Computed values

* LaNi2Si2 (I4/mmm, No. 139): GGA-PBE atomic volume 16.5 Å^3/atom
* Al5TaTiV (P4/mmm, No. 123): GGA-PBEsol second-order elastic constant C33 228.8 GPa, second-order elastic constant C44 104.4 GPa, νH 0.243
* AlAs2In2P (I-4m2, No. 119): GGA-PBEsol lowest zone-centre optic mode frequency (negative when imaginary) 56.60 cm^-1
* NaCl-type ILi, under an applied pressure of 1 GPa: PET-OMAD-S (machine-learned potential) atomic volume 24.6 Å^3/atom; vs experiment: ILi (Fm-3m) at ambient pressure: volume 27.00 Å³/atom (diffraction)
* rutile IrO2: r²SCAN atomic volume 10.6 Å^3/atom; vs experiment: volume 10.68 Å³/atom (diffraction)
* w-BN (P63mc, No. 186): DFT-LDA atomic volume 5.8 Å^3/atom; vs experiment: BN (F-43m): volume 5.91 Å³/atom (diffraction)
* CaCS3 (R-3c): MACE-MPA-0 (machine-learned potential) (remark: doubtful: it relaxed to a cell whose proportions differ from the given one's by over 8%) second-order elastic constant C44 11.22 GPa, νH 0.435, longitudinal sound velocity vl (polycrystalline) 4.342 km s⁻¹, speed of sound (shear waves, polycrystal) 1.475 km s⁻¹, Debye temperature (elastic) 175.4 K
* cubic Mg2Sn, under an applied pressure of 2 GPa: PBE+SOC (remark: doubtful) average DOS within approximately ±0.2 eV of the Fermi level 0.082 states/eV per atom